{"formula": "Sn5SiC2", "sg": "No. 160", "xc": "r2SCAN meta-GGA", "ΔHf [eV/atom]": 0.62}
{"formula": "Zr-Al compound Zr2Al3", "sg": "No. 83", "xc": "PET-MAD-S 1.6 (machine-learned potential)", "ΔHf [eV/atom]": -0.52, "lab value": "Zr2Al3 (orthorhombic Zr2Al3 type (oF40), Fdd2): formation enthalpy -298 kJ/mol, or -0.6177 eV/atom (298 K, solution calorimetry in liquid Al)"}
{"formula": "Na2RhO2F", "sg": "No. 164", "xc": "SOGGA11", "ΔHf [eV/atom]": -1.36}
{"formula": "Mo-Pt-Au compound MoPt2Au2", "sg": "No. 164", "xc": "OFR2", "ΔHf [eV/atom]": -0.09}
{"formula": "hafnium germanate", "sg": "No. 65", "xc": "GGA-PBEsol", "ΔHf [eV/atom]": -2.62}
{"formula": "Al4N3P", "sg": "No. 8", "xc": "GAM", "ΔHf [eV/atom]": -0.20}
{"formula": "Zr-Cu-Zn compound Zr2CuZn", "sg": "No. 123", "xc": "r2SCAN meta-GGA", "ΔHf [eV/atom]": -0.20}
{"formula": "Ti-Ru compound Ti3Ru", "sg": "No. 225", "xc": "r2SCAN meta-GGA", "ΔHf [eV/atom]": -0.37}
{"formula": "MgCdSnSeS2", "sg": "Cm", "xc": "AM05", "remark": "doubtful: it includes the strain energy of another functional's geometry", "ΔHf [eV/atom]": -0.69}
{"formula": "Al4InNAs4", "sg": "Imm2", "xc": "r²SCAN+rVV10", "ΔHf [eV/atom]": -0.58}
{"formula": "FePtP", "sg": "P4/nmm", "xc": "GGA-PBEsol", "ΔHf [eV/atom]": -0.51}
{"formula": "Ru-Au-Sn compound RuAuSn4", "sg": "No. 123", "xc": "r²SCAN+SOC", "ΔHf [eV/atom]": -0.10}